Calculated properties

* cubic Yb₂CdS₄ (Fd-3m, No. 227): HSE06+D3 spin magnetic moment of Yb 0.98 Bohr magnetons
* zircon-type ytterbium orthovanadate: RPBE spin magnetic moment of Yb 0.79 Bohr magnetons
* cubic ytterbium titanate (Fd-3m, No. 227): rev-vdW-DF2 spin magnetic moment of Yb 0.77 Bohr magnetons; vs measured: ordered moment = 0.95 μB (for Yb, at 0.06 K, by neutron diffraction, on a powder)
* monoclinic double perovskite Sr₂YbNbO₆: PBE+D3 spin magnetic moment of Yb 0.84 Bohr magnetons
* orthoferrite ytterbium ferrite: r2SCAN+U spin magnetic moment of Yb 0.93 Bohr magnetons, spin magnetic moment of Fe 3.94 Bohr magnetons
* YbAgGe (P-62m): rVV10 spin magnetic moment of Yb 0.00 Bohr magnetons; vs measured: ordered moment = 1.62 μB (for Yb, neutron diffraction)
* monoclinic potassium ytterbium tungstate (C2/c, No. 15): revPBE+D3 spin magnetic moment of Yb 0.84 Bohr magnetons